crystal  space group  case  theory  remark  result  measured
Si4Ge3Sn  R3m  -  LDA  -  formation energy per atom 0.1 eV/atom  -
HfTe4  P4/mcc  -  PBEsol  -  density of electronic states g(E) within roughly 0.2 eV on either side of the Fermi level 0.276 states/eV per atom; GH 24.42 GPa; VRH-averaged elastic modulus E 57.53 GPa; second-order elastic constant C11 79.53 GPa; second-order elastic constant C12 16.14 GPa; second-order elastic constant C13 6.77 GPa  -
GaAl4PAs4  Imm2  at 6 GPa  PBEsol  doubtful  average ε∞ 9.511; n_avg (long-wavelength limit, mean over directions) 3.084  -
HgMg3STe3  P3m1  -  HSE06  -  effective mass of electrons 0.14 m₀  -
Cd3Hg2Se5  R3m  +1% biaxial strain in the (10-10) plane  PET-OMat-S (machine-learned potential)  -  lowest optical phonon frequency at Γ (imaginary shown as negative) 18.35 cm^-1  -
Zr2MoRh  Fm-3m  -  LDA  -  calculated band-gap energy 0.0 eV  -
WVS3Se  P3m1  +1.5% biaxial strain in the (0001) plane  r2SCAN-L  -  total magnetic moment per atom 0.2 μB per atom  -
AgIr2CuAl4  P4mm  -  PBEsol  -  atomic volume 14 Å³/atom  -
NiAlP  F-43m  -  LDA  -  density of electronic states g(E) within roughly 0.2 eV on either side of the Fermi level 0.180 states/eV per atom; ⟨vF⟩ 4.912 10⁵ m/s; GH 53.19 GPa; VRH-averaged elastic modulus E 143.4 GPa; second-order elastic constant C11 196.0 GPa; second-order elastic constant C12 137.3 GPa  -
Ba2Sn3O8  C2/m  -  HSE06  -  lowest optical phonon frequency at Γ (imaginary shown as negative) 96.80 cm^-1  -
In2SnS5  P1  on the lattice of In2SnSe5  r2SCAN  -  calculated lowest direct bandgap 1.772 eV  -
delafossite PdCoO2  R-3m  +1.5% uniaxial strain along [1-100]  HSE06  -  calculated band-gap energy 0.0 eV  unstrained PdCoO2 (delafossite, R-3m): band gap = 0 eV (metallic, no gap)
V2GeN  P6_3/mmc  -  rev-vdW-DF2  -  formation energy per atom -0.8 eV/atom  -
LaCu2InO4  P-3m1  -  PBEsol  -  formation energy per atom -1.6 eV/atom  -
PtAu2Cu  Cmmm  -  EAM (force field)  -  GH 42.57 GPa; VRH-averaged elastic modulus E 118.5 GPa; polycrystalline Poisson's ratio ν (Hill average) 0.392; isotropic aggregate VP 3.645 km s⁻¹; speed of sound (shear waves, polycrystal) 1.535 km s⁻¹; Debye temperature from elastic constants 209.6 K  -
low-pressure Mg3BN3  -  -1.5% biaxial strain in the (0001) plane  HSE06  -  cell length a 3.480 Å; lattice parameter c 16.13 Å; calculated density 2.468 g/cm3; mean nearest-neighbour distance 1.731 Å; shortest center-to-vertex distance in the N coordination polyhedron 1.335 Å; largest N–ligand distance in the first coordination shell 2.048 Å  Mg3BN3 (hexagonal, Mg3BN3(I), low-pressure phase, P63/mmc): density = 2.4 g/cm³ (calculated from lattice parameters); unstrained Mg3BN3 (P63/mmc): a = 3.545, c = 16.035 Å (diffraction)